Zn6Se5Te (P31m), neutral Te-on-Se antisite (site 2 of 2), 36-atom cell
functional: HSE
calculated widest DOS gap near the Fermi level E$_F$: 2.179 eV
calculated HOMO-LUMO gap: 2.179 eV

Ag1 Ba1 La1 S3 (P2$_1$/m)
functional: r²SCAN+D3(BJ)
calculated widest DOS gap near the Fermi level E$_F$: 1.779 eV
calculated HOMO-LUMO gap: 1.779 eV

As5 I1 Te7 (P1)
functional: HSE06+D3(BJ)
calculated widest DOS gap near the Fermi level E$_F$: 0.607 eV
calculated HOMO-LUMO gap: 0.607 eV

Pb2CdTe3 (P-3m1), neutral Te vacancy (next to 3 Cd and 3 Pb), 24-atom cell
functional: HSE
calculated widest DOS gap near the Fermi level E$_F$: 0.625 eV
calculated HOMO-LUMO gap: 0.066 eV
total magnetic moment per cell: 0.000 μ_B
max. atomic spin moment m$_s$: 0.000 μ_B

Cu2 Sb4 Sr3 Zn2 (P$\bar{3}$m1)
functional: PBE0-1/3
remark: doubtful
calculated widest DOS gap near the Fermi level E$_F$: 1.189 eV
calculated HOMO-LUMO gap: 1.189 eV

lead selenide (PbSe) (P$\bar{3}$m1), neutral Va$_{Se}$, 36-atom simulation cell
functional: HSE
remark: doubtful: the cells may differ in a second way, such as a distortion that only some of them made, so their differences needn't come from the stated change
calculated widest DOS gap near the Fermi level E$_F$: 0.273 eV
observed: undoped PbSe (cubic, Fm-3m): band gap = 0.28 eV

Al1 B2 P3 (P3m1)
functional: SCAN+rVV10
calculated widest DOS gap near the Fermi level E$_F$: 0.350 eV
calculated HOMO-LUMO gap: 0.350 eV

barium carbide (BaC$_2$) (C2/c)
functional: HSE
calculated widest DOS gap near the Fermi level E$_F$: 3.252 eV
calculated HOMO-LUMO gap: 3.252 eV

ordered CdS$_{0.8}$Se$_{0.2}$ (Cm), neutral Se$_{S}$ (site 2 of 4), 30-atom simulation cell
functional: HSE06@PBE
calculated widest DOS gap near the Fermi level E$_F$: 1.571 eV
calculated HOMO-LUMO gap: 1.571 eV

HfZrS2Se2 (P2/m), neutral Hf vacancy (next to 2 S and 4 Se), 24-atom cell
functional: HSE06+D3(BJ)
calculated widest DOS gap near the Fermi level E$_F$: 1.196 eV
calculated HOMO-LUMO gap: 1.196 eV

Ba1 F1 O4 Ru1 (C2/m), Co$_{Ru}$, 1/4 substitution
functional: GGA-PBEsol
remark: doubtful: the moment doesn't fit the electron count, so bands are partly filled on this k-mesh
calculated widest DOS gap near the Fermi level E$_F$: 0.682 eV
calculated HOMO-LUMO gap: 0.000 eV

keatite (silica)
functional: LDA
calculated widest DOS gap near the Fermi level E$_F$: 5.558 eV
calculated HOMO-LUMO gap: 5.558 eV
observed: SiO2 (phase not stated): band gap = 9.0 eV (indirect)

β-ZnP2 (P21/c), In substituting for Zn (site 1 of 2), 1 in 8
functional: HSE
calculated widest DOS gap near the Fermi level E$_F$: 1.254 eV
calculated HOMO-LUMO gap: 0.000 eV
observed: undoped ZnP2 (beta, monoclinic, P21/c): band gap = 1.6 eV (exciton optical spectroscopy)

O5 Ta1 V1 (P4/nmm), neutral Va$_{V}$, 28-atom simulation cell
functional: GGA-PBEsol
calculated widest DOS gap near the Fermi level E$_F$: 1.082 eV
calculated HOMO-LUMO gap: 0.000 eV

Hf2 S10 Sn1 Ti2, Cl$_{S}$ (next to 1 Sn and 2 Ti) in a sheet, 1/30 substitution
functional: r²SCAN
calculated widest DOS gap near the Fermi level E$_F$: 0.947 eV
calculated HOMO-LUMO gap: 0.000 eV

Ga5Al3As8 (R3m), Si substituting for Al (site 2 of 3), 1 in 9
functional: HSE
calculated widest DOS gap near the Fermi level E$_F$: 1.432 eV
calculated HOMO-LUMO gap: 0.000 eV

La2 Lu1 O6 Y1 (P2$_1$/c), S$_{O}$ (site 2 of 3), doped with 8.33% sulfur
functional: DD-r²SCANH
calculated widest DOS gap near the Fermi level E$_F$: 6.207 eV
calculated HOMO-LUMO gap: 6.207 eV

cotunnite (PbCl2) (Pnma), Tl substituting for Pb, 1 in 8
functional: DD-r²SCANH
calculated widest DOS gap near the Fermi level E$_F$: 3.214 eV
calculated HOMO-LUMO gap: 1.531 eV
total magnetic moment per cell: 1 μ_B
max. atomic spin moment m$_s$: 0.373 μ_B
observed: undoped PbCl2 (orthorhombic, Pnma): band gap = 4.88 eV (298 K)

Hf2 O6 Pb1 Sr1 (Amm2), Nb$_{Hf}$, 1/6 substitution
functional: GGA-PBEsol
calculated widest DOS gap near the Fermi level E$_F$: 2.824 eV
calculated HOMO-LUMO gap: 0.000 eV

ordered Hf$_{0.6}$Zr$_{0.4}$S$_{0.2}$Se$_{1.8}$ (P3m1), neutral Hf$_{Zr}$ (site 2 of 2), 45-atom simulation cell
functional: DD-r²SCANH
calculated widest DOS gap near the Fermi level E$_F$: 1.138 eV
calculated HOMO-LUMO gap: 1.138 eV

orthorhombic iron disilicide, Os$_{Fe}$ (site 2 of 2), 1/8 substitution
functional: HSE
calculated widest DOS gap near the Fermi level E$_F$: 1.449 eV
calculated HOMO-LUMO gap: 1.449 eV
observed: undoped FeSi2 (β, Cmce): band gap = 0.86 eV (77 K, indirect, optical measurements)

Al1 Cu1 F6 (R$\bar{3}$), neutral H$_{i}$, 32-atom simulation cell
functional: BLYP
calculated widest DOS gap near the Fermi level E$_F$: 5.444 eV
calculated HOMO-LUMO gap: 0.000 eV

MgZrIrAl (F-43m), Ta substituting for Zr, 1 in 8
functional: HSE
calculated widest DOS gap near the Fermi level E$_F$: 1.229 eV
calculated HOMO-LUMO gap: 0.000 eV

Al2 Ru1 (I4/mmm)
functional: revM06
calculated widest DOS gap near the Fermi level E$_F$: 1.921 eV
calculated HOMO-LUMO gap: 1.921 eV
observed: Al2 Ru1 (Fddd): band gap = 0.3 eV (polycrystal, 95% dense, Arrhenius fit of resistivity above 500 K)